Computed values

According to GGA-PBEsol, a neutral tantalum antisite on the tungsten site (TaW) (site 2 of 2) in trigonal Ti2TaW2N5 (P3m1) (40-atom cell, from the pure elements) has a ΔEf of -2.1 eV.
At the SCAN level, a neutral missing hafnium atom (VHf) in hexagonal Hf2CSb (P63/mmc) (32-atom cell) shows a density of states within about 0.4 eV of the Fermi energy of 0.427 states/eV per atom.
According to DFT-LDA, the (100) surface of tetragonal Sc3Pd2 (P4/mbm) (10.9 Å film) has a density of states within about 0.2 eV of the Fermi energy of 1.180 states/eV per atom.
At the GGA-PBEsol level, a silver-on-sodium substitution (AgNa) (site 1 of 2) in weberite-type Na2Te2O7 (1 in 8) (remark: doubtful) shows a total spin moment per cell of 0.111 μB and a maximum site-projected spin moment of 0.060 μB.
At the HSEsol level, a nanosheet of monoclinic MnAsS4 (C2/m) (1 layer) shows a calculated bandgap of 0.0 eV.
According to r2SCAN meta-GGA, Mo substituting for Cu in Cu2O (Pn-3m) (1 in 32) has a ΔE_sub of 1.8 eV.
According to HSE06 hybrid DFT, a germanium-on-cadmium substitution (GeCd) in Sr2PbO4-type Cd2SnO4 (6.25% Ge) has a lattice parameter a of 5.612 Å, a length of lattice vector b of 9.924 Å, a lattice constant c of 3.195 Å, an average of the 6 shortest interatomic distances from the doping site of 2.404 Å and a relative change in volume per atom of 0.366 %.
At the r2SCAN meta-GGA level, a neutral missing cerium atom (VCe) in tetragonal CeCu2Si2 (I4/mmm) (25-atom cell, from the pure elements) shows a ΔEf of 4.5 eV.
At the r2SCAN meta-GGA level, a (100)-cut slab of Lu2Ni2In (about 7 Å thick, with Y for the outermost Lu) shows a density of states within about 0.2 eV of the Fermi energy of 0.703 states/eV per atom.
According to r2SCAN+rVV10, a sulfur-on-bromine substitution (SBr) (next to 1 Ca and 2 Pb) in a sheet of Ca2PbBr6 (1 in 18) (remark: doubtful: it includes the strain energy of another functional's geometry) has a ΔE_sub of 2.5 eV.
At the vdW-DF-cx level, a neutral bromine antisite on the iodine site (BrI) in monoclinic ordered MnClBr0.5I0.5 (Cm) (24-atom cell) shows a calculated max. energy gap near EF of 1.170 eV and a calculated occupied-unoccupied gap of 1.170 eV.
According to HLE16, a neutral missing oxygen atom (VO) (site 1 of 9) in monoclinic GaAlO3 (Cm) (30-atom cell) has a calculated max. energy gap near EF of 3.399 eV and a calculated occupied-unoccupied gap of 3.399 eV. In experiments on GaAlO3 (alloy, R-3c), the band gap is 6.45 eV (film, XPS energy-loss onset).
According to r2SCAN meta-GGA, the (10-10) surface of hexagonal Zr2V3Ir (P63/mmc) (4.4 Å film) has an average nearest-neighbor distance of 2.503 Å, a slab thickness between the outermost nuclei of 2.819 Å and a closest atom–atom distance of 2.299 Å.
At the DFT-LDA level, a neutral missing platinum atom (VPt) in orthorhombic Mg8Pt2Bi3 (Cmmm) (26-atom cell, from the pure elements) (remark: doubtful: it includes the strain energy of another functional's geometry) shows a ΔEf of 2.9 eV.
At the DFT-LDA level, the (11-20) surface of trigonal ordered Hg0.5Zn0.5S0.75Te0.25 (P3m1) (10.1 Å film) (remark: doubtful: it includes the strain energy of another functional's geometry) shows a surface formation energy of 0.2 J m-2.
According to r2SCAN meta-GGA, a sheet of FeWO4Cl (P4/nmm) (1 layer) (remark: not the ground state) has a magnetic moment per atom of 0.7 Bohr magnetons per atom.